DFT results

Task: estimate the SevenNet-l3i5 (machine-learned potential) result for Co8Nb3Ta (space group #160) (remark: without LO-TO splitting).
Answer: ω_max(Γ) 330 cm-1

Q: What does PBE+D3(BJ) give for GaInS2 (space group #160) (using the InGaSe2 cell parameters) (remark: without LO-TO splitting)?
A: The ω_max(Γ) is 289 cm-1.

Task: estimate the PET-OMAD-S (machine-learned potential) result for wurtzite SiGe (uniaxial ε_[11-20] = +2.4%, ε⊥ = 0) (remark: without LO-TO splitting).
Answer: ω_max(Γ) 390 cm-1
When Si0.5Ge0.5 (diamond-type random alloy, Fd-3m) is measured, the highest zone-centre phonon is 490 cm⁻¹ (film, 300 K, Raman scattering).

Task: estimate the PET-OMat-S (machine-learned potential) result for PbSi5C5Sn (space group #143) (remark: without LO-TO splitting).
Answer: ω_max(Γ) 741 cm-1

Q: What does GGA-PBEsol give for an ultrathin sheet of WSSe (under an in-plane biaxial strain of -1%) (remark: without LO-TO splitting)?
A: The ω_max(Γ) is 423 cm-1.

Q: What does MACE-MPA-0 (machine-learned potential) give for Ta2LuLaO8 (space group #3) (remark: without LO-TO splitting)?
A: The ω_max(Γ) is 772 cm-1.

Task: estimate the PBE+D3(BJ) result for CuSnO2 (space group P4mm) (remark: without LO-TO splitting).
Answer: ω_max(Γ) 530 cm-1

Q: What does GGA-PBEsol give for half-Heusler PbNiHf (remark: without LO-TO splitting)?
A: The ω_max(Γ) is 218 cm-1.

Task: estimate the GGA-PBEsol result for Hg2SSe (space group #115) (using the Cd2SSe cell parameters) (remark: without LO-TO splitting).
Answer: ω_max(Γ) 238 cm-1

Task: estimate the SevenNet-0 (machine-learned potential) result for FeCoPd2 (space group Pmmm) (remark: without LO-TO splitting).
Answer: ω_max(Γ) 191 cm-1

Task: estimate the PET-MAD-S 1.6+D3(BJ) (machine-learned potential) result for SrZrO3 (space group R3m) (remark: without LO-TO splitting).
Answer: ω_max(Γ) 574 cm-1

Q: What does PET-OMat-S (machine-learned potential) give for Ni3PdRu4Si4 (space group #6) (remark: without LO-TO splitting)?
A: The ω_max(Γ) is 405 cm-1.

Task: estimate the GGA-PBEsol result for Ti2PbBaO6 (space group #107) (remark: without LO-TO splitting).
Answer: ω_max(Γ) 786 cm-1

Task: estimate the r²SCAN result for Ga3AsSb2 (space group #119) (uniaxial strain ε = -1.2% along [001]) (remark: doubtful: the differences between the cells may be largely numerical noise or rounding; without LO-TO splitting).
Answer: ω_max(Γ) 244 cm-1

Q: What does rSCAN give for Te (space group P3121) (remark: without LO-TO splitting)?
A: The ω_max(Γ) is 141 cm-1.
When it is measured, the highest zone-centre phonon is 141 cm⁻¹ (Raman at room temperature).

Q: What does GGA-PBEsol give for AuPd (space group #166) (remark: without LO-TO splitting)?
A: The ω_max(Γ) is 200 cm-1.

Task: estimate the PBE+D3(BJ) result for B2NP (space group #35) (remark: without LO-TO splitting).
Answer: ω_max(Γ) 1241 cm-1

Task: estimate the EAM (force field) result for Ni3PdCo2 (space group #156) (remark: without LO-TO splitting).
Answer: ω_max(Γ) 306 cm-1

Task: estimate the GGA-PBEsol result for rhombohedral cesium germanium iodide ((11-20) biaxial strain, ε = +0.5%) (remark: without LO-TO splitting).
Answer: ω_max(Γ) 132 cm-1

Task: estimate the GGA-PBEsol result for Al4PAs2Sb (space group #25) (uniaxial ε_[100] = +2.4%, ε⊥ = 0) (remark: without LO-TO splitting).
Answer: ω_max(Γ) 404 cm-1

Q: What does GGA-PBE give for Zn2Cd2S3Se (space group #6) (remark: without LO-TO splitting)?
A: The ω_max(Γ) is 298 cm-1.

Task: estimate the GGA-PBEsol result for AlInN2 (space group #160) (using the InGaN2 cell parameters) (remark: without LO-TO splitting).
Answer: ω_max(Γ) 680 cm-1

Q: What does MACE-MPA-0 (machine-learned potential) give for AlAgPtMn (space group #216) (remark: without LO-TO splitting)?
A: The ω_max(Γ) is 239 cm-1.

Q: What does PBEsol+D3 give for LiZnN (space group F-43m) (remark: without LO-TO splitting)?
A: The ω_max(Γ) is 492 cm-1.